Mn₆CoOs [No. 65] was studied in r²SCAN, where its maximum on-site magnetic moment equals 3.58 μ_B, its μ_0M equals 0.95 T, its abs((N_↑ − N_↓)/(N_↑ + N_↓)) at E_F equals 8 % and its magnetic energy difference ΔE = E_other − E_FM (lowest-energy other order) equals -270 meV per magnetic atom. K₆Co₂O₅ [No. 136] was studied in r²SCAN+U, where its maximum on-site magnetic moment equals 2.34 μ_B, its μ_0M equals 0.00 T and its magnetic energy difference ΔE = E_other − E_FM (lowest-energy other order) equals -55 meV per magnetic atom. Within r²SCAN, Ga₄V₂O₉ [No. 12] is found to have a maximum on-site magnetic moment of 1.50 μ_B, a μ_0M of 0.00 T and a magnetic energy difference ΔE = E_other − E_FM (lowest-energy other order) of -15 meV per magnetic atom. chromium potassium sulfate [No. 12] was studied in r²SCAN+U, where its maximum on-site magnetic moment equals 2.42 μ_B, its μ_0M equals 0.00 T and its magnetic energy difference ΔE = E_other − E_FM (lowest-energy other order) equals -3 meV per magnetic atom. Measurements on KCr(SO4)2 (P-3) find a saturation moment per atom of 0.25 μB (powder, 1.8 K, magnetisation against field). YCo5 [P6/mmm] was studied in r²SCAN, where its maximum on-site magnetic moment equals 1.86 μ_B, its μ_0M equals 1.12 T and its abs((N_↑ − N_↓)/(N_↑ + N_↓)) at E_F equals 79 %. In experiments on it, the ordered moment is 1.77 μB (for Co, the larger of two sites' moments, by polarised neutron diffraction) and the saturation magnetisation is 1.06 T (CaCu5 type, 298 K). NiGeO₃ [No. 148] was studied in r²SCAN, where its maximum on-site magnetic moment equals 1.65 μ_B, its μ_0M equals 0.00 T and its magnetic energy difference ΔE = E_other − E_FM (lowest-energy other order) equals -4 meV per magnetic atom. Within r²SCAN, V₆MnSi [No. 200] is found to have a maximum on-site magnetic moment of 2.24 μ_B, a μ_0M of 0.01 T, an abs((N_↑ − N_↓)/(N_↑ + N_↓)) at E_F of 3 % and a magnetic energy difference ΔE = E_other − E_FM (lowest-energy other order) of 77 meV per magnetic atom. Within r²SCAN+U, FeIn3Ti2O10 [P21] is found to have a maximum on-site magnetic moment of 3.92 μ_B, a μ_0M of 0.00 T and a magnetic energy difference ΔE = E_other − E_FM (lowest-energy other order) of -9 meV per magnetic atom.